First-principles data

Calculations on CdHgZnTe3 (P3m1, trigonal) (+1.6% uniaxial strain along [11-20]) with PET-OMAD-S (machine-learned potential) yield a volume of 32 Å³ per atom.

Calculations on InI (Pm-3m, cubic) with DFT-LDA yield a volume of 33 Å³ per atom. When InI (Cmcm) is measured, the volume is 37.20 Å³/atom (diffraction).

With DFT (PBEsol), we obtain for CuSn (R-3m, rhombohedral) a volume of 18 Å³ per atom. When CuSn (P63/mmc) is measured, the volume is 19.33 Å³/atom (diffraction).

With DFT (PBEsol), we obtain for Hf2Nb2Si3Ge (Pm) a volume of 16 Å³ per atom.